Calculated properties

Within PBEsol, ordered In0.4Ga0.6P0.4As0.6 [#44] (at 4 GPa) is found to have a lattice constant a of 3.971 Å, a lattice constant b of 3.993 Å, a lattice constant c of 28.38 Å, a density of 5.355 g/cm³, a mean distance to the nearest neighbour of 2.405 Å and a shortest distance from Ga to its first shell of neighbours of 2.353 Å.
Mg2Cd2Se3Te [P3m1] was studied in SevenNet-0 (machine-learned potential), where its formation energy equals -0.86 eV/atom.
CdSnO2 [P4mm] was studied in vdW-DF-cx (remark: doubtful: it relaxed to a cell whose proportions differ from the given one's by over 8%), where its volume equals 16.8 Å³/atom.
Ge2As2STe4 [#160] was studied in rev-vdW-DF2, where its density equals 5.784 g/cm³, its mean distance to the nearest neighbour equals 2.783 Å, its lattice constant a equals 4.030 Å, its lattice constant c equals 51.29 Å and its mean distance from the As site to its 6 nearest neighbours equals 2.916 Å.
Within WC, YSc2InN4 [#25] (-1% biaxial strain in the (001) plane) is found to have an electron effective mass of 0.24 m_e.
Within PBE+D3(BJ), HfPtSe4 [#10] (+1% biaxial strain in the (100) plane) is found to have an energy relative to the unstrained cell of 1.563 meV/atom and a mean in-plane stress, positive in tension of 1.141 GPa.
Within PET-MAD-S 1.6 (machine-learned potential), Sn3Se2Te [#71] (remark: without LO-TO splitting) is found to have a highest zone-center phonon of 115 cm-1.
ordered CuIn0.5Al0.5O2 [#164] was studied in WC, where its electron effective mass equals 0.48 m_e.
NiCo2Si6 [#164] (at 5 GPa) was studied in LDA, where its density of states within about 0.2 eV of the Fermi level equals 0.231 states/eV per atom.
ordered GeS0.125Se0.875 [#8] (-0.75% uniaxial strain along [010]) was studied in rev-vdW-DF2 (remark: doubtful), where its hole mass (harmonic mean over directions) equals 0.400 m_e.
Within PBE, rutile MoO2 [P42/mnm] (+3.6% uniaxial strain along [001]) is found to have a mean transverse strain of -1.235 %.
fcc Al (started as fcc) was studied in LDA, where its volume equals 15.6 Å³/atom. Experimentally, Al (Fm-3m) has a volume of 16.60 Å³/atom (diffraction).